DFT results

Sc<sub>4</sub>Ru<sub>2</sub>ZnSn in R-3m, no. 166
functional: r2SCAN
absorption of a small sphere in water (400 to 700 nm): 13 μm²/μm³
absorption of a small sphere in water (700 to 1350 nm): 7.4 μm²/μm³

PuOBr in P4/nmm
functional: r2SCAN+U
volume: 22.0 Å³ per atom
experiment: volume 20.41 Å³/atom (diffraction)